DFT-PBEsol predicts that GeTiO$_3$ (Pm$\bar{3}$m) (remark: without LO-TO splitting) has a highest optical phonon frequency at Γ of 579 cm^-1. optB88-vdW gives Ti$_2$SSe$_3$ (P3m1) (remark: without LO-TO splitting) a highest optical phonon frequency at Γ of 343 cm^-1. DFT (LDA) predicts that wurtzite cadmium selenide (remark: without LO-TO splitting) has a highest optical phonon frequency at Γ of 192 cm^-1. MACE-MPA-0 (machine-learned potential) gives V4Al2CO (P-3m1) (remark: without LO-TO splitting) a highest optical phonon frequency at Γ of 555 cm^-1. MACE-MPA-0 (machine-learned potential) gives PbTi$_2$SnS$_6$ (P4/mmm) (remark: without LO-TO splitting) a highest optical phonon frequency at Γ of 394 cm^-1. PET-OMat-S (machine-learned potential) gives Cu$_3$PS$_2$Se$_2$ (C2) (remark: without LO-TO splitting) a highest optical phonon frequency at Γ of 411 cm^-1. MACE-MPA-0 (machine-learned potential) gives Pt$_4$In$_5$Ga$_3$ (P$\bar{4}$3m) (remark: without LO-TO splitting) a highest optical phonon frequency at Γ of 173 cm^-1. MACE-MPA-0 (machine-learned potential) predicts that TaNb$_5$C$_6$ (P$\bar{6}$) (remark: without LO-TO splitting) has a highest optical phonon frequency at Γ of 654 cm^-1. DFT-PBE gives SrMgH$_4$ (Cmc2$_1$) (remark: without LO-TO splitting) a highest optical phonon frequency at Γ of 1369 cm^-1. DFT-PBE gives W$_2$SiC (P4/mmm) (in the Ta$_2$SiC lattice) (remark: without LO-TO splitting) a highest optical phonon frequency at Γ of 429 cm^-1. PBE+D3(BJ) gives SiS2 (P21/c) (+1.5% biaxial strain in the (100) plane) (remark: without LO-TO splitting) a highest optical phonon frequency at Γ of 588 cm^-1. Measurements on unstrained SiS2 (bulk chain structure of edge-sharing tetrahedra, Ibam) find a highest zone-centre phonon of 630 cm⁻¹ (Raman). PET-OMat-S (machine-learned potential) gives In$_2$MnFeO$_6$ (P$\bar{6}$m2) (remark: without LO-TO splitting) a highest optical phonon frequency at Γ of 655 cm^-1. DFT (LDA) predicts that Ti$_2$SiGe (Pmma) (remark: without LO-TO splitting) has a highest optical phonon frequency at Γ of 417 cm^-1. DFT-PBEsol gives CdTe (cadmium telluride) (remark: without LO-TO splitting) a highest optical phonon frequency at Γ of 142 cm^-1. Measurements on it find a highest zone-centre phonon of 141 cm⁻¹ (Raman scattering). PET-OMAD-S (machine-learned potential) predicts that InSc3AlN5 (Cm) (remark: without LO-TO splitting) has a highest optical phonon frequency at Γ of 645 cm^-1. PET-OMat-S (machine-learned potential) gives defect chalcopyrite zinc aluminum selenide (uniaxial ε_[001] = -3%, ε$_⊥$ = 0) (remark: without LO-TO splitting) a highest optical phonon frequency at Γ of 365 cm^-1. DFT-PBEsol gives Ga$_2$AlN$_3$ (Immm) (uniaxial ε_[100] = -3%, ε$_⊥$ = 0) (remark: without LO-TO splitting) a highest optical phonon frequency at Γ of 637 cm^-1. PET-MAD-S 1.6 (machine-learned potential) predicts that PdMg$_2$ (Fm$\bar{3}$m) (remark: without LO-TO splitting) has a highest optical phonon frequency at Γ of 254 cm^-1. MACE-MPA-0 (machine-learned potential) predicts that ScFeO$_3$ (P4mm) (remark: not the ground state; without LO-TO splitting) has a highest optical phonon frequency at Γ of 627 cm^-1. SevenNet-0+D3(BJ) (machine-learned potential) gives a sheet of ZrS2 (+2% biaxial strain in its plane) (remark: without LO-TO splitting) a highest optical phonon frequency at Γ of 315 cm^-1. DFT-PBE gives spinel ZnCr2S4 (Fd-3m) (remark: without LO-TO splitting) a highest optical phonon frequency at Γ of 366 cm^-1. PET-OMat-S (machine-learned potential) predicts that Mn$_3$Fe$_3$Si$_2$ (P$\bar{6}$m2) (remark: without LO-TO splitting) has a highest optical phonon frequency at Γ of 370 cm^-1. PET-OMat-S (machine-learned potential) predicts that SnSi$_7$ (Pm) (+1.5% biaxial strain in (100), no Poisson relaxation) (remark: without LO-TO splitting) has a highest optical phonon frequency at Γ of 475 cm^-1. GFN1-xTB (tight binding) gives InAlPAs (P3m1) (-0.8% biaxial strain parallel to (0001)) (remark: without LO-TO splitting) a highest optical phonon frequency at Γ of 399 cm^-1.